DFT results

According to r2SCAN + SOC, Bi1 In1 Sn2 Te5 (Cmc21) has a r2SCAN gap with the coupling of 0.54 eV.

At the r2SCAN + SOC level, H3 Na1 (C2/m) shows a r2SCAN gap with the coupling of 3.37 eV.

According to r2SCAN + SOC, NaNb3O8 (sodium triniobate) (Pmmn) has a r2SCAN gap with the coupling of 3.13 eV.

According to r2SCAN + SOC, Ag1 S2 Sc1 (R-3m) has a r2SCAN gap with the coupling of 1.65 eV.

According to r2SCAN + SOC, B4 Li6 O12 Zn3 (P-1) has a r2SCAN gap with the coupling of 4.30 eV.

At the r2SCAN + SOC level, Ag2PSe3 (silver hexaselenohypodiphosphate) (P212121) shows a r2SCAN gap with the coupling of 1.34 eV.

According to r2SCAN + SOC, orthorhombic cadmium metastannate has a r2SCAN gap with the coupling of 1.62 eV. Experiment gives it an optical gap of 3.0 eV (at an unstated temperature).

According to r2SCAN + SOC, C2H3CdCl2N3S (P21/c) has a r2SCAN gap with the coupling of 4.03 eV.

At the r2SCAN + SOC level, P1 Sb3 Sn2 Zn2 (C2) shows a r2SCAN gap with the coupling of 0.19 eV.

At the r2SCAN + SOC level, Sn2GeTe3 (P-3m1) shows a r2SCAN gap with the coupling of 0.05 eV.

According to r2SCAN + SOC, NaBr·2H2O (P21/c) has a r2SCAN gap with the coupling of 4.94 eV.

According to r2SCAN + SOC, RbSnIO6 (P6322) has a r2SCAN gap with the coupling of 3.07 eV.

According to r2SCAN + SOC, C36H44 (P-1) has a r2SCAN gap with the coupling of 2.47 eV.

At the r2SCAN + SOC level, K1 O4 Se1 Tl1 (Cmcm) shows a r2SCAN gap with the coupling of 4.00 eV.

According to r2SCAN + SOC, tetragonal LaBiOS2 has a r2SCAN gap with the coupling of 0.49 eV. Experimentally, it has a band gap of 1.0 eV (tetragonal layered, CeOBiS2 type, powder, diffuse reflectance).

At the r2SCAN + SOC level, Ca1 F6 Ge1 (Fm-3m) shows a r2SCAN gap with the coupling of 7.36 eV.

At the r2SCAN + SOC level, Al1 Ga3 O6 (R-3) shows a r2SCAN gap with the coupling of 4.21 eV. Measurements on Al0.5Ga1.5O3 (alloy, monoclinic beta, C2/m) find a band gap of 5.15 eV (film, XPS energy loss onset).

According to r2SCAN + SOC, Ag3 Sb4 Sc3 (I-43d) has a r2SCAN gap with the coupling of 0.50 eV.

According to r2SCAN + SOC, weberite strontium pyroantimonate has a r2SCAN gap with the coupling of 2.31 eV. In the lab, it shows a band gap of 4.0 eV (weberite).

According to r2SCAN + SOC, I4 Mg1 Pb1 (C2/m) has a r2SCAN gap with the coupling of 2.21 eV.

According to r2SCAN + SOC, H9 Rb3 Rh2 (P63/mmc) has a r2SCAN gap with the coupling of 2.39 eV.

At the r2SCAN + SOC level, Ba4 I4 Sn1 (C2/m) shows a r2SCAN gap with the coupling of 0.34 eV.

According to r2SCAN + SOC, Ag1 Ba1 Nb1 Se4 (P21/m) has a r2SCAN gap with the coupling of 1.59 eV.

At the r2SCAN + SOC level, La4 N2 Se3 (C2/m) shows a r2SCAN gap with the coupling of 1.47 eV.